Calculated properties

When CaLaPTe (No. 160) is calculated with r2SCAN+SOC, the hole mass (harmonic mean over directions) is 0.358 m_e. Experiment gives AgAlO2 (R-3m) a band gap of 3.2 eV (3-layer polytype, powder, diffuse reflectance). When delafossite AgAlO₂ (No. 166) is calculated with AM05, the theoretical band gap is 1.46 eV. We ran DFT (LDA) on θ-CuGa₂ and found that its density of states within about 0.2 eV of the Fermi level is 0.243 states/eV per atom and its mean Fermi velocity is 11.58 10⁵ m/s. When a 2D sheet of tin platinum sulfide (Sn₃Pt₂S₁₀) (No. 12) (1 layer) is calculated with HSE06+D3(BJ), the ionization potential is 7.02 eV.